| crystal | symmetry | case | method | result | expt. |
|---|---|---|---|---|---|
| ThBeAs2 | P21/c, #14 | - | r²SCAN | volume 21.6 Å³/atom | - |
| PbHf3O8 | Immm, #71 | - | G0W0 with spin-orbit coupling | calculated band gap 3.46 eV | - |
| gadolinia | C2/m, #12 | - | r2SCAN, with HSE06's ε∞ | highest vibration at Γ, with the longitudinal shift 622 cm⁻¹ | - |
| FeZn3 | Pm-3m | - | r²SCAN | bulk modulus 120 GPa | - |
| CsWO3 | Pm-3m, #221 | - | r²SCAN | shear modulus 139 GPa; Young's modulus 342 GPa | - |
| Re3Ir | P63/mmc, #194 | - | r²SCAN | bulk modulus 386 GPa | - |
| Cd2SeS | I-42d, #122 | temperature: 300 | Boltzmann equation in the hybrid HSE06 | mean lattice thermal conductivity in HSE06 at 300 K 10.6 W/(m K); lattice thermal conductivity in its worst direction at 300 K by the Boltzmann equation in HSE06 10.54 W/(m K); ratio of the best direction's lattice thermal conductivity to the worst's at 300 K by the Boltzmann equation in HSE06 1.02; mean width of the phonons, as a share of their frequency, at 300 K by the Boltzmann equation in HSE06 2.13 %; share of the lattice thermal conductivity that is tunnelling between modes at 300 K by the Boltzmann equation in HSE06 1.52 % | - |
| KGaTe2 | I4/mcm, #140 | - | r2SCAN+rVV10 | volume 31.5 Å³/atom | - |
| Ruddlesden-Popper Sr3Hf2O7 | Cmc21, #36 | - | r²SCAN | static dielectric constant 25.0 | - |
| germanium(IV) sulfide | Cmmm, #65 | - | r²SCAN | electronic permittivity by r2SCAN 4.87 | - |
| Sr6V5ReO18 | P4/mmm, #123 | - | r²SCAN | formation energy -2.92 eV/atom | - |
| BeB2O4 | Pna21, #33 | - | r²SCAN | shear modulus 168 GPa; Young's modulus 397 GPa | - |
| Ca3Co2O6 | R-3c | - | HSE06 | calculated least direct gap 2.43 eV | Ca3Co2O6 (R-3c): band gap 1.35 eV (film, UV-visible absorption) |
| WSe2 | R3m | carriers: holes | PBEsol, with the gap widened to HSE06's | electronic permittivity with the gap widened to HSE06's 12.2; static permittivity with the gap widened to HSE06's 12.4 | - |
| Zr2Nb2MoN6 | Amm2, #38 | spin-unpolarized | r²SCAN | density 7.14 g/cm³; cohesive energy 6.73 eV/atom; states at Fermi level 0.072 per eV per atom | - |
| La3Au3Bi4 | I-43d, #220 | temperature: 900, bands: hse06, carriers: holes, doping: 19 | AMSET without the carriers' screening of phonons (r2SCAN's bands fitted to HSE06's, with spin-orbit coupling) | Seebeck coefficient with 10¹⁹ holes per cm³ at 900 K by AMSET -163 μV/K; peak power factor with holes at 900 K by AMSET 68.0 μW/(cm K²); peak power factor with holes at 900 K by AMSET along the best axis 68.0 μW/(cm K²); ratio of the best axis's peak power factor with holes at 900 K by AMSET to the worst axis's at that doping 1.0; peak figure of merit with holes at 900 K for an assumed lattice 2.10 | - |